Calculated properties

When Ni₃CdO₇ (R3̄) is calculated with hybrid DFT (HSE06), the volume per atom is 11.3 A^3/atom.

We ran MACE-MPA-0 (machine-learned potential) on NaLiTi2Ir2Sn2 (P-4m2) and found that its volume per atom is 16.3 A^3/atom.

When Ni₃AgSn₂Sb (Cm) is calculated with MACE-MPA-0 (machine-learned potential), the volume per atom is 17.8 A^3/atom.

We ran DFT (r2SCAN) on Sr4SbAsBr2 (I-4m2) and found that its volume per atom is 34.8 A^3/atom.

When TaWReS₆ (Cm) is calculated with rVV10, the volume per atom is 18.8 A^3/atom.

We ran PET-OMat-S (machine-learned potential) on CrFeSb₄ (P2/m) and found that its volume per atom is 21.5 A^3/atom.

When PdAg₃ (P6₃/mmc) is calculated with r2SCAN+D3(BJ), the volume per atom is 16.2 A^3/atom.

When Ti₃Ir (Immm) is calculated with DFT (r2SCAN), the volume per atom is 15.6 A^3/atom. Experiment gives Ti3Ir (Pm-3n) a volume of 15.64 Å³/atom (diffraction).

When CoNi5 (Cmmm) is calculated with DFT (PBEsol), the volume per atom is 10.4 A^3/atom.

We ran BEEF-vdW on Sb₂Se₃ (C2/m) and found that its volume per atom is 29.9 A^3/atom. When Sb2Se3 (Pnma) is measured, the volume is 27.09 Å³/atom (diffraction).

We ran SevenNet-0 (machine-learned potential) on La3SeO3 (R-3) and found that its volume per atom is 22.5 A^3/atom.

We ran MACE-MPA-0+D3(BJ) (machine-learned potential) on TaCl₃Br (C2/m) and found that its volume per atom is 25.7 A^3/atom.

We ran DFT (PBEsol) on FeB (Cmcm) and found that its volume per atom is 7.7 A^3/atom. When FeB (Pnma) is measured, the volume is 8.23 Å³/atom (300 K, diffraction).

When Zr6IrBiSb (P-6) is calculated with DFT (r2SCAN), the volume per atom is 22.3 A^3/atom.

When Na3LaCl6 (R-3) is calculated with r2SCAN+D3(BJ), the volume per atom is 27.6 A^3/atom.

When Sc₂HfIn₃ (P4/mmm) is calculated with r2SCAN+rVV10, the volume per atom is 21.6 A^3/atom.

We ran DFT (r2SCAN) on ZrTa₂ (P6₃/mmc) and found that its volume per atom is 20.0 A^3/atom.

We ran PET-OMAD-S (machine-learned potential) on CaYRhGa (Amm2) and found that its volume per atom is 22.5 A^3/atom.

We ran PBE0-1/3 on SrZrAs₂O₈ (C2/m) and found that its volume per atom is 15.1 A^3/atom.

We ran DFT (PBEsol) on La₄AgAl (P4/mmm) and found that its volume per atom is 28.3 A^3/atom.

When BaPd4Ge4 (I4/m) is calculated with DFT (r2SCAN), the volume per atom is 20.0 A^3/atom.

When InScO₃ (P6₃/mmc) is calculated with DFT (PBEsol), the volume per atom is 12.8 A^3/atom.

When AuCrTe₂ (R3̄m) is calculated with DFT (PBEsol), the volume per atom is 26.9 A^3/atom.

We ran DFT (r2SCAN) on Ta₂Ru₅As (Pbam) and found that its volume per atom is 14.5 A^3/atom.

When CuInTe2 (I-42d) is calculated with hybrid DFT (HSE06), the volume per atom is 30.6 A^3/atom. In the lab, CuInTe2 (I-42d) shows a volume of 29.33 Å³/atom (diffraction).

When Au₃TaSeS₃ (R3m) is calculated with DFT (r2SCAN), the volume per atom is 26.5 A^3/atom.

We ran DFT (PBEsol) on Sc6SiSe5 (C2/m) and found that its volume per atom is 19.7 A^3/atom.

We ran hybrid DFT (HSE06) on ScNiLiAl (Imm2) and found that its volume per atom is 14.6 A^3/atom.

When ordered In₀.₂₅Al₀.₇₅P₀.₇₅As₀.₂₅ (Pm) is calculated with mBEEF, the volume per atom is 22.2 A^3/atom.

When IrPTe (Pbca) is calculated with DFT (r2SCAN), the volume per atom is 18.9 A^3/atom.

We ran DFT (PBEsol) on FeRu₃Al₁₂ (Amm2) and found that its volume per atom is 16.7 A^3/atom.

We ran MEAM (force field) on Mn2Fe2Ni (Cm) and found that its volume per atom is 11.9 A^3/atom.